Simulation summary

When orthorhombic Cu4Sm3Sn4 in Immm is calculated with r²SCAN, the mass density is 8.39 g/cc, the energy relative to the most stable decomposition products is -20 meV per atom and the DOS(EF) is 0.20 per eV per atom.
When a Fe substitutional on B in monoclinic B4C in Cm is calculated with r²SCAN, against HSE06's band edges, the donor depth below Ec is 2.28 eV, the acceptor ionisation energy (EA − EV) is 2.48 eV and the deepest defect energy level (above the VBM or below the CBM, whichever is closer) is 1.52 eV.
We ran r²SCAN on C15 Ir2Y (111) in Fd-3m and found that its surface energy per unit area is 2.16 J/m^2.
When M'-type O4TaY is calculated with G₀W₀@r²SCAN, the theoretical QP gap at the G0W0 level is 6.27 eV. As measured, O4TaY (P2/c) has an optical gap of 5.1 eV (at an unstated temperature, from absorption and luminescence, on a powder).
When tetragonal Au2BiTb5 in I4/mcm is calculated with r²SCAN, the mass density is 10.70 g/cc, the energy relative to the most stable decomposition products is 12 meV per atom and the DOS(EF) is 0.80 per eV per atom.
We ran r²SCAN+rVV10 on orthorhombic ordered Mg0.75Zn0.25Se (010) in Pmn21 and found that its surface energy per unit area is 0.53 J/m^2.
We ran r²SCAN+rVV10 on the (100) surface of CaSeO3 in P21/c and found that its electron affinity Eea calculated with a semilocal XC functional is 1.52 eV and its semilocal ionisation potential IP = E_vac − EV is 6.29 eV.
When monoclinic Ag2CdSe2SiTe2 in C2 is calculated with r²SCAN, the formation energy is -0.32 eV per atom.
We ran r²SCAN on monoclinic O32PdSn7W8 in C2 and found that its mean atomic volume is 13.7 Å³ per atom.
We ran r²SCAN on trigonal FeLaO6Te in P-31c and found that its incompressibility is 140 GPa.
We ran r²SCAN on Y2CdTe in Cmcm and found that its incompressibility is 62 GPa.
We ran r²SCAN+rVV10 on a neutral S vacancy in K2Sb4S7 in C2/c (S-rich) and found that its energy of formation is 1.54 eV.
When rhombohedral Cl6Li3Sm in R3 is calculated with HSE (remark: 4f levels left out), the theoretical minimum direct energy gap is 6.44 eV and the theoretical band-gap energy (incl. SOC) is 6.22 eV.
We ran r²SCAN on hexagonal Cu4Ge2Hf3 in P-62m and found that its mean atomic volume is 15.4 Å³ per atom.
When monoclinic Co2Sc5 (30-1) in C2/c (no spin) is calculated with r²SCAN, the surface energy per unit area is 1.37 J/m^2.
When rock salt ClK is calculated with G₀W₀@r²SCAN, the theoretical QP gap at the G0W0 level is 8.60 eV. As measured, it has a band gap of 8.5 eV (NaCl structure, approximate value).